DFT results

Calculations on LaPd$_{2}$B$_{2}$C (I4/mmm) with DFT-HSE06 yield a near-Fermi-level density of states (DOS, window half-width ≈ 0.2 eV) of 0.283 states/eV per atom.

Calculations on Ag$_{2}$HgSnS$_{4}$ (I$\bar{4}$2m) with DFT-PBEsol yield a B$_{0}$ of 62 GPa.

With DFT-HSE06, we obtain for EuAgSeF (P4/nmm) (remark: doubtful) a computed bandgap energy of 1.25 eV. In the lab, it shows a band gap of 2.11 eV (powder, diffuse reflectance spectroscopy).

Calculations on Mg$_{2}$Zn$_{3}$O$_{5}$ (I4/mmm) with DFT-r2SCAN yield an average volume per atom of 9.6 Å3/atom.

With DFT-r2SCAN, we obtain for Si7Ge9 (P3m1) (+2.4% uniaxial strain along [0001], other dimensions held) a mean distance to the closest neighbouring atom of 2.416 angstrom, a minimum distance from Si to its nearest neighbors of 2.396 angstrom and a maximum first-shell bond length around silicon of 2.458 angstrom.

Calculations on GaSiO$_{3}$ (P$\bar{3}$1m) with BEEF-vdW yield a formation energy from the elements of -2.26 eV per atom.

With DFT-r2SCAN, we obtain for CdHg$_{3}$Se$_{2}$Te$_{2}$ (Cmm2) a formation energy from the elements of -0.32 eV per atom.

With DFT-PBEsol, we obtain for Ca$_{4}$Cu$_{4}$SbAs$_{3}$ (I4mm) a B$_{0}$ of 66 GPa.